DFT results

* Ti$_3$V$_3$C$_5$N (No. 123): HSE12 cell volume per atom 9 A^3/atom
* cinnabar-type HgO, +2.4% uniaxial strain along [0001]: r2SCAN+D4 cell volume per atom 17 A^3/atom [observed: unstrained HgO (Imm2): volume 16.13 Å³/atom (diffraction)]
* Ca2Mg2AsS2Cl (Imm2): r2SCANh calculated energy gap 2.9 eV
* strontium copper oxide Sr$_2$CuO$_3$ (No. 71), +2.4% biaxial strain in the (001) plane: DFT-HSE06 (remark: without LO-TO splitting) ω$_{max}$(Γ) 511 cm-1
* Na$_2$YScSe$_2$S$_2$ (No. 10): MACE-MPA-0 (machine-learned potential) cell volume per atom 24 A^3/atom
* magnesium gallium selenide MgGa$_2$Se$_4$ (No. 111): DFT (LDA) heat of formation -0.7 eV/atom
* Ba-Au-Cu compound Ba$_2$AuCu (No. 225): DFT-r2SCAN (remark: doubtful) Fermi velocity averaged over the Fermi surface 4.719 10⁵ m/s
* YbCo2 (Fd-3m): PBEsol+SOC (remark: 4f moments left out) net magnetization 0.8 Bohr magnetons per atom
* K$_2$HgSiS$_2$Se$_2$ (No. 5): DFT (LDA) harmonic mean of the directional hole effective masses 0.976 mₑ
* LaAuS2 (P21/m), +1.2% uniaxial strain along [100]: DFT-HSE06 calculated energy gap 2.3 eV
* CuCd2GaSe4 (I-4), on the lattice of CuCd2GaS4: PET-MAD-S 1.6 (machine-learned potential) (remark: without LO-TO splitting) ω$_{max}$(Γ) 300 cm-1
* cesium sodium zinc sulfide CsNaZnS$_2$ (No. 15): optPBE-vdW heat of formation -1.2 eV/atom
* zirconium niobium molybdenum nitride ZrNbMo$_2$N$_4$ (No. 25): DFT-r2SCAN density of states within about 0.2 eV of the Fermi energy 0.264 states/eV per atom
* Ca6AgAuSn4 (I4/mmm): DFT-r2SCAN incompressibility 44 GPa
* gallium nitride GaN (No. 36): HSE06+BSE index of refraction at 589 nm (excitons included) 2.474 [observed: GaN (hexagonal, P63mc): refractive index 2.4]
* Au-Cu compound Au$_5$Cu (No. 123): DFT-r2SCAN (remark: without LO-TO splitting) ω$_{max}$(Γ) 190 cm-1
* pyrite-type ZnO$_2$, +3% biaxial strain in the (001) plane, other dimensions held: PET-OMat-S (machine-learned potential) (remark: without LO-TO splitting) ω$_{max}$(Γ) 818 cm-1
* TiSi$_4$C$_5$ (No. 156): DFT-r2SCAN lowest zone-centre optic mode frequency (negative when imaginary) 108.8 cm-1, isotropic average of the lattice thermal conductivity tensor at 300 K 140.2 W m⁻¹ K⁻¹, lattice thermal conductivity perpendicular to the c axis at 300 K 190.1 W m⁻¹ K⁻¹, orientation-averaged phonon thermal conductivity at 300 K for isotopically pure material 158.7 W m⁻¹ K⁻¹
* ordered Mg$_{0.4}$Cd$_{0.2}$Zn$_{0.4}$S (No. 119), -1.5% biaxial strain in the (001) plane: PET-MAD-S 1.6+D3(BJ) (machine-learned potential) cell volume per atom 21 A^3/atom
* InGeBi (No. 8): DFT-r2SCAN (remark: doubtful: this method may have relaxed the cell to another structure than the given one) density of states within about 0.4 eV of the Fermi energy 0.491 states/eV per atom, maximum phonon frequency at Γ (simulation cell) 109.6 cm-1
* Be$_3$ZnS$_2$Se$_2$ (No. 160), -4.5% biaxial strain in the (0001) plane: DFT-r2SCAN cell volume per atom 16 A^3/atom
* potassium silver carbide KAgC$_2$ (No. 123): DFT-PBEsol (remark: without LO-TO splitting) ω$_{max}$(Γ) 1981 cm-1 [observed: highest zone-centre phonon 1963 cm⁻¹ (Raman)]
* SnSi$_6$C (No. 156): DFT-PBEsol (remark: without LO-TO splitting) ω$_{max}$(Γ) 580 cm-1
* hafnium zirconium titanium nitride Hf$_2$ZrTi$_3$N$_6$ (No. 12): rev-vdW-DF2 (remark: doubtful: it includes the strain energy of another functional's geometry) heat of formation -2.0 eV/atom